DFT results

1. TiLa₂CaO₆ (R3, rhombohedral): GGA-PBEsol polycrystalline shear modulus in the Voigt-Reuss-Hill approximation 55.41 GPa, aggregate Young's modulus Y (VRH) 142.6 GPa, C11 248.5 GPa, C12 117.2 GPa, C13 75.05 GPa
2. SrPdZn4 (F-43m): HSE (remark: doubtful: it includes the strain energy of another functional's geometry) formation energy -0.31 eV/atom
3. AlCo₂Ge₂ (P3̄m1, trigonal): HSE lowest optical-branch frequency at the BZ center (negative for an imaginary mode) 160.1 cm-1
4. La2PdSn3 (Cm): MACE-MPA-0 (machine-learned potential) polycrystalline shear modulus in the Voigt-Reuss-Hill approximation 24.87 GPa, aggregate Young's modulus Y (VRH) 65.99 GPa, Poisson's ratio (Hill) 0.327, longitudinal sound velocity vl (polycrystalline) 3.561 km s⁻¹, transverse elastic wave velocity in the polycrystal 1.807 km s⁻¹, ΘD (elastic) 201.2 K
5. MoTeS₄ (P2/m, monoclinic), (100) biaxial strain, ε = +1%: LDA net spin moment 0.14 μ_B/atom
6. cooperite (PtS): r²SCAN volume 18.7 Å^3/atom [experiment: volume 18.36 Å³/atom (diffraction)]
7. Sn₂CdMgP₄ (I4̄, tetragonal): r²SCAN volume 25.3 Å^3/atom
8. SnNb₂Se₆ (P3̄m1, trigonal): HSE06+D3(BJ) volume 21.5 Å^3/atom
9. TaCu2 (Immm): PET-OMAD-S (machine-learned potential) formation energy 0.09 eV/atom
10. cubic ZnS, -2% strain applied along the [001] axis: PET-OMat-S (machine-learned potential) elastic strain energy 1.315 meV per atom, tension-positive uniaxial stress -1.075 GPa
11. FeIr3 (P4/mmm): TM volume 13.5 Å^3/atom
12. ScGaRb₂O₄ (P2/m, monoclinic): GGA-PBEsol (remark: without LO-TO splitting) highest optical phonon frequency at Γ 540 cm-1
13. TiPd7 (Fm-3m), -1.5% biaxial strain in the (001) plane: PET-OMat-S (machine-learned potential) (remark: without LO-TO splitting) highest optical phonon frequency at Γ 229 cm-1
14. B3 BeSe, (110) biaxial strain, ε = -0.8%: GLLB-SC calculated lowest direct bandgap 5.937 eV [experiment: unstrained BeSe (zincblende, F-43m): smallest direct gap 5.5 eV (direct gap at zone centre)]
15. AuAsO₄ (C2/c, monoclinic), at the lattice parameters of AuPO₄: r²SCAN (remark: doubtful: two programs disagree under PBEsol) average distance from the As site to its 4 nearest neighbors 1.698 angstrom
16. Ba₃BPO₃ (P6₃/mmc, hexagonal): LDA calculated band gap 1.29 eV
17. CdBeMg₂S₄ (R3m, rhombohedral): GGA-PBEsol (remark: without LO-TO splitting) highest optical phonon frequency at Γ 620 cm-1
18. La2NiAg (P4/mmm): vdW-DF-cx calculated band gap 0.00 eV
19. Cr₃TiW₂ (Amm2, orthorhombic): GGA-PBEsol N(E) within ~0.2 eV of EF 0.540 states/eV per atom, polycrystalline shear modulus in the Voigt-Reuss-Hill approximation 103.9 GPa, aggregate Young's modulus Y (VRH) 274.4 GPa, Poisson's ratio (Hill) 0.320, longitudinal sound velocity vl (polycrystalline) 5.754 km s⁻¹, transverse elastic wave velocity in the polycrystal 2.961 km s⁻¹
20. PtCdMgO₄ (Imma, orthorhombic): SevenNet-l3i5 (machine-learned potential) ΘD (elastic) 319.7 K
21. CuNbO3 (R-3): PBEsol+DMFT max. long-lived d moment (PM state) 0.052 Bohr magnetons, largest instantaneous d-shell magnetic moment 1.324 Bohr magnetons
22. HgZn₂CdSeTe₃ (Cm, monoclinic), (001) biaxial strain, ε = +2%: GGA-PBEsol calculated lowest direct bandgap 0.291 eV
23. Cd2PtAg (Pmmm): LDA (VWN) N(E) within ~0.2 eV of EF 0.326 states/eV per atom, ⟨vF⟩ 9.635 10⁵ m/s
24. Cd3HgS3Se (Pm): r²SCAN formation energy -0.67 eV/atom